Calculated properties

1. NaH4N3C3O4 (P-1), uniaxial strain ε = -2% along [001]: PBE+D3(BJ) (remark: doubtful) harmonic mean of the directional hole effective masses 5.919 m_e
2. Lu2YScO6 (R32), under 6 GPa pressure: DFT (PBEsol) unit cell dimension a 5.640 angstrom, c-axis length 13.83 angstrom, density 7.582 g/cm³, average nearest-neighbor distance ⟨dNN⟩ 2.062 angstrom, shortest bond length from Lu to its first coordination sphere 2.119 angstrom, maximum distance from Lu to its first-shell neighbors 2.161 angstrom
3. nevskite (BiSe) (P-3m1): r2SCAN+D3(BJ) E_form -0.36 eV/atom [observed: formation enthalpy -46.1 kJ/mol, or -0.2389 eV/atom (298.15 K)]
4. InAuNi (P6_3/mmc): DFT (PBEsol) V/N 16.4 Å³/atom
5. Zn2SSe (P3m1), biaxial ε∥ = +1%, (0001) plane: DFT (LDA) elastic strain energy 1.910 meV/atom, half-trace of the in-plane stress tensor (compression negative) 1.495 GPa
6. LuYSi2O7 (C2), under 1.5 GPa pressure: DFT (PBEsol) (remark: without LO-TO splitting) highest-frequency Γ mode without LO–TO splitting 1079 cm^-1
7. BiLi2SbF12 (P-1): PET-MAD-S 1.6 (machine-learned potential) bulk modulus K 20 GPa
8. Ni3Ag3Sn2 (P4mm), at 10 GPa: PET-OMAD-S (machine-learned potential) V/N 14.3 Å³/atom
9. Pd2Co6GeSi7 (Pm): DFT (PBEsol) density of electronic states g(E) within roughly 0.4 eV on either side of the Fermi level 0.433 states/eV per atom
10. Co4NiMgO8 (F-43m): PET-OMat-S (machine-learned potential) isotropic aggregate VP 7.005 km/s, shear sound speed (polycrystalline) 3.257 km/s, Debye temperature from elastic constants 513.6 K
11. CdHfBr6 (R3): DFT (LDA) (remark: doubtful: it includes the strain energy of another functional's geometry) E_form -1.49 eV/atom
12. SnO (Cmc21): SCAN harmonic mean of the directional hole effective masses 0.879 m_e
13. PtPd (P4/mmm), constrained to the NiPt lattice: EAM (force field) C44 152.3 GPa, Poisson's ratio (Voigt–Reuss–Hill average) 0.416, isotropic aggregate VP 5.356 km/s, shear sound speed (polycrystalline) 2.034 km/s, Debye temperature from elastic constants 295.2 K
14. GeSi4 (R3m), under biaxial strain of +2% in the (10-10) plane, other dimensions fixed: GFN1-xTB (tight binding) harmonic mean of the directional hole effective masses 0.275 m_e, elastic strain energy 10.21 meV/atom, half-trace of the in-plane stress tensor (compression negative) 3.413 GPa
15. rutile titania, biaxial ε∥ = -3%, (100) plane: DFT (r2SCAN) (remark: without LO-TO splitting) highest-frequency Γ mode without LO–TO splitting 827 cm^-1 [observed: unstrained TiO2 (rutile, P42/mnm): highest zone-centre phonon 826 cm⁻¹ (single crystal, B2g mode)]
16. Pt3ScB (Pm-3m): DFT (r2SCAN) E_form -0.68 eV/atom
17. GaIn3N4 (P3m1), constrained to the In3ScN4 lattice: DFT (LDA) (remark: without LO-TO splitting) highest-frequency Γ mode without LO–TO splitting 635 cm^-1
18. zinc-blende cadmium selenide (F-43m), biaxial ε∥ = +2%, (001) plane: r2SCAN+rVV10 V/N 28.8 Å³/atom [observed: unstrained CdSe (P63mc): volume 28.05 Å³/atom (diffraction)]
19. Mo4Se5Te3 (Pm), biaxial ε∥ = -1%, (001) plane: SevenNet-0+D3(BJ) (machine-learned potential) V/N 21.7 Å³/atom
20. Ge3Si5C4 (P3m1): DFT (PBEsol) density of electronic states g(E) within roughly 0.4 eV on either side of the Fermi level 0.207 states/eV per atom
21. ZnMgO2 (P4/mmm), under biaxial strain of +3% in the (001) plane, other dimensions fixed: PET-OMAD-S (machine-learned potential) elastic strain energy 17.69 meV/atom, half-trace of the in-plane stress tensor (compression negative) 9.036 GPa
22. LiTaS3 (R3c): vdW-DF-cx V/N 18.7 Å³/atom
23. Al2GaInN4 (P-42m), biaxial ε∥ = +1.5%, (100) plane: HSE06@PBE calculated bandgap energy 3.09 eV
24. GaIn3Te2S2 (P3m1), biaxial ε∥ = +0.75%, (0001) plane: r2SCAN+D3(BJ) V/N 30.0 Å³/atom